Computed values

[r2SCAN+D3(BJ)-ATM] Al3InPAs3 in Pmm2, -1% uniaxial strain along [010] (remark: without LO-TO splitting): highest optical phonon frequency at Γ = 428 cm^-1
[DFT (r2SCAN)] Zn5HgCdS7 in R3m (remark: without LO-TO splitting): highest optical phonon frequency at Γ = 345 cm^-1
[DFT-PBEsol] WTiB in Cmcm (remark: without LO-TO splitting): highest optical phonon frequency at Γ = 740 cm^-1
[SevenNet-l3i5 (machine-learned potential)] Cu2Ta3 in I4/mmm, on the lattice of V3Cu2 (remark: doubtful: it relaxed to a cell whose proportions differ from the given one's by over 8%; without LO-TO splitting): highest optical phonon frequency at Γ = 280 cm^-1
[DFT-PBEsol] InScY2N4 in Pmmm (remark: without LO-TO splitting): highest optical phonon frequency at Γ = 589 cm^-1
[DFT-PBEsol] chalcopyrite CuBS2, +3% biaxial strain in the (110) plane, other dimensions held (remark: without LO-TO splitting): highest optical phonon frequency at Γ = 623 cm^-1
[hybrid DFT (HSE06)] WMo2 in P-1 (remark: without LO-TO splitting): highest optical phonon frequency at Γ = 272 cm^-1
[r2SCAN+D3(BJ)] Zr3S4Te2 in P3m1, -3% biaxial strain in the (0001) plane (remark: without LO-TO splitting): highest optical phonon frequency at Γ = 353 cm^-1
[r2SCAN+D3(BJ)] K3CsH4 in I4/mmm (remark: without LO-TO splitting): highest optical phonon frequency at Γ = 723 cm^-1
[DFT-PBEsol] InB3Sb2As2 in Amm2, -1.5% biaxial strain in the (001) plane (remark: without LO-TO splitting): highest optical phonon frequency at Γ = 600 cm^-1
[MACE-MPA-0 (machine-learned potential)] Zn3CuTe4 in P-43m, +2% biaxial strain in the (110) plane (remark: without LO-TO splitting): highest optical phonon frequency at Γ = 159 cm^-1
[PET-OMat-S (machine-learned potential)] Ru2MoTi in Cmcm (remark: without LO-TO splitting): highest optical phonon frequency at Γ = 273 cm^-1
[MACE-MPA-0 (machine-learned potential)] K2RuO2Cl4 in I4/mmm (remark: without LO-TO splitting): highest optical phonon frequency at Γ = 912 cm^-1
[DFT-PBEsol] MgZnTe2 in P-4m2, -2.4% uniaxial strain along [001] (remark: without LO-TO splitting): highest optical phonon frequency at Γ = 273 cm^-1
[SevenNet-l3i5+D3(BJ) (machine-learned potential)] Bi2MgTe4 in R-3m, +2.4% shear strain between [0001] and [1-100] (remark: without LO-TO splitting): highest optical phonon frequency at Γ = 189 cm^-1
[DFT (r2SCAN)] ZnS in P3m1, +1.6% biaxial strain in the (0001) plane (remark: without LO-TO splitting): highest optical phonon frequency at Γ = 336 cm^-1; vs lab value: unstrained ZnS (F-43m): highest zone-centre phonon 276.9 cm⁻¹ (inelastic neutron scattering at room temperature)
[DFT (LDA)] Mo3WS8 in P-6m2 (remark: without LO-TO splitting): highest optical phonon frequency at Γ = 475 cm^-1
[SevenNet-0 (machine-learned potential)] PdPtFe2 in P4/mmm (remark: without LO-TO splitting): highest optical phonon frequency at Γ = 166 cm^-1
[EAM (force field)] Pd7Ti in I4/mmm (remark: without LO-TO splitting): highest optical phonon frequency at Γ = 252 cm^-1
[hybrid DFT (HSE06)] zircon scandium vanadate, at 2 GPa (remark: without LO-TO splitting): highest optical phonon frequency at Γ = 974 cm^-1; vs lab value: ScVO4 (I41/amd) at ambient pressure: highest zone-centre phonon 914.2 cm⁻¹ (powder, Raman)
[PET-OMat-S (machine-learned potential)] SnPb in R-3m, -3% uniaxial strain along [1-100] (remark: without LO-TO splitting): highest optical phonon frequency at Γ = 157 cm^-1
[DFT-PBEsol] Mn3Si in Fm-3m, -3.6% uniaxial strain along [001], other dimensions held (remark: without LO-TO splitting): highest optical phonon frequency at Γ = 393 cm^-1
[DFT (LDA)] Zr2N2O in I4/mmm (remark: without LO-TO splitting): highest optical phonon frequency at Γ = 751 cm^-1
[DFT-PBEsol] Hg5CdSe2Te4 in Cm, at 1 GPa (remark: without LO-TO splitting): highest optical phonon frequency at Γ = 170 cm^-1
[DFT (LDA)] GaIn4P4As in I-4m2 (remark: without LO-TO splitting): highest optical phonon frequency at Γ = 343 cm^-1
[DFT-PBEsol] IrKS2 in R3m, +1.5% uniaxial strain along [0001] (remark: without LO-TO splitting): highest optical phonon frequency at Γ = 344 cm^-1
[PET-OMat-S+D3(BJ) (machine-learned potential)] ScCsS2 in P-3m1 (remark: without LO-TO splitting): highest optical phonon frequency at Γ = 325 cm^-1
[PET-OMAD-S (machine-learned potential)] CsCl-type ruthenium aluminide (remark: without LO-TO splitting): highest optical phonon frequency at Γ = 317 cm^-1
[DFT-PBEsol] ZnMg3RbPAs2 in Pmm2 (remark: without LO-TO splitting): highest optical phonon frequency at Γ = 324 cm^-1
[DFT-PBEsol] ZnCa2O2ClBr in I4mm, on the lattice of Sr2ZnO2ClBr (remark: without LO-TO splitting): highest optical phonon frequency at Γ = 506 cm^-1
[DFT-PBEsol] Ru2MoW3 in Cmmm (remark: without LO-TO splitting): highest optical phonon frequency at Γ = 250 cm^-1
[DFT (r2SCAN)] Pt3NiLa4Si4 in C2, at 1.5 GPa (remark: without LO-TO splitting): highest optical phonon frequency at Γ = 334 cm^-1